DFT results

## Y2ScN2 [Cm, monoclinic]
LDA results
remark: doubtful: it includes the strain energy of another functional's geometry
energy of mixing from Sc3N2 and Y3N2 in the P-3m1 structure: 55.56 meV/atom

## CsBiS2 [R3m, rhombohedral]
MACE-MPA-0 (machine-learned potential) results
bulk modulus: 35 GPa

## La2TaNb3Ir4 [C222]
PBEsol results
remark: without LO-TO splitting
highest zone-center phonon: 276 cm⁻¹

## Tl2VF6 [Fm-3m, cubic], +1.6% uniaxial deformation along [111]
r²SCAN results
volume: 17.2 Å³ per atom

## Ba2TaO4 [I4/mmm, tetragonal], P = 4 GPa
BLYP results
density of states within about 0.2 eV of the Fermi level: 0.373 states/eV per atom

## SnB2TiO6 [R-3], -1.6% biaxial strain in the (11-20) plane
r2SCAN+rVV10 results
volume: 10.8 Å³ per atom

## Ti3GaB [Pm-3m, cubic]
HSE12 results
shear modulus (Hill average): 119.6 GPa
Young's modulus (Hill average): 283.4 GPa
elastic constant C11: 368.3 GPa
elastic constant C12: 40.72 GPa
elastic constant C44: 96.69 GPa
Poisson's ratio (Hill average): 0.185

## Ag5InF8 [I-4, tetragonal]
SevenNet-0 (machine-learned potential) results
formation energy: -1.40 eV per atom

## BaIrTe [P-6m2, hexagonal]
LDA results
remark: without LO-TO splitting
highest zone-center phonon: 202 cm⁻¹

## MgMn3SeTe3 [C2]
WC results
remark: doubtful: it includes the strain energy of another functional's geometry
formation energy: -0.23 eV per atom

## ScZrBi [P4/nmm]
PBEsol results
density of states within about 0.2 eV of the Fermi level: 0.920 states/eV per atom
shear modulus (Hill average): 29.10 GPa
Young's modulus (Hill average): 78.24 GPa
elastic constant C11: 97.16 GPa
elastic constant C12: 75.83 GPa
elastic constant C13: 65.56 GPa

## Sr2Nb2O7 (strontium pyroniobate) [Cmc2_1, orthorhombic]
PBEsol results
remark: without LO-TO splitting
highest zone-center phonon: 844 cm⁻¹
measured: highest zone-centre phonon = 864.9 cm⁻¹ (300 K, Raman scattering)

## CaCdSn [P6_3mc, hexagonal], cell parameters taken from SrCdSn
PBEsol results
lowest optical phonon at the zone centre (negative if imaginary): 62.99 cm⁻¹

## CaBaTi2O6 [Amm2, orthorhombic]
MN15-L results
remark: doubtful
hole mass (harmonic mean over directions): 1.274 m_e

## Be2SSe [I-42d, tetragonal], -0.8% uniaxial deformation along [100]
HSE06 results
theoretical smallest direct gap: 3.747 eV

## KCl3 [R-3m]
PBEsol results
formation energy: -1.07 eV per atom

## CsMg4P3 [P4/mmm, tetragonal]
PBEsol results
volume: 24.6 Å³ per atom

## Sr3CaS2O2 [Cmmm, orthorhombic]
AM05 results
electron effective mass: 0.42 electron masses

## TiNb2MoN4 [P3m1, trigonal]
PET-OMat-S (machine-learned potential) results
formation energy: -1.02 eV per atom

## RbBaSb [P6_3/mmc, hexagonal]
PBEsol results
elastic constant C33: 41.90 GPa
elastic constant C44: 17.43 GPa
Poisson's ratio (Hill average): 0.234
longitudinal speed of sound in a polycrystal: 3.015 km/s
transverse speed of sound in a polycrystal: 1.777 km/s
elastic Debye temperature: 173.3 K

## TaIr2Cu [I4/mmm, tetragonal], -1.6% isotropic strain within the (001) plane
PBEsol results
density of states within about 0.2 eV of the Fermi level: 0.573 states/eV per atom
mean Fermi velocity: 5.250 10⁵ m/s
energy relative to the unstrained cell: 6.207 meV/atom
mean in-plane stress, positive in tension: -4.560 GPa

## Ba2SrMoO6 [Fm-3m, cubic]
PET-MAD-S 1.6+D3(BJ) (machine-learned potential) results
lowest optical phonon at the zone centre (negative if imaginary): 57.74 cm⁻¹

## Cd2ZnSSe2 [P3m1, trigonal]
PET-MAD-S 1.6 (machine-learned potential) results
lowest optical phonon at the zone centre (negative if imaginary): 24.08 cm⁻¹

## Ti2FeIr2PdAl2 [P-4m2, tetragonal]
PBEsol results
density of states within about 0.2 eV of the Fermi level: 0.470 states/eV per atom
spin polarisation near the Fermi level: 31.10 %
largest spin moment on one atom: 0.716 μB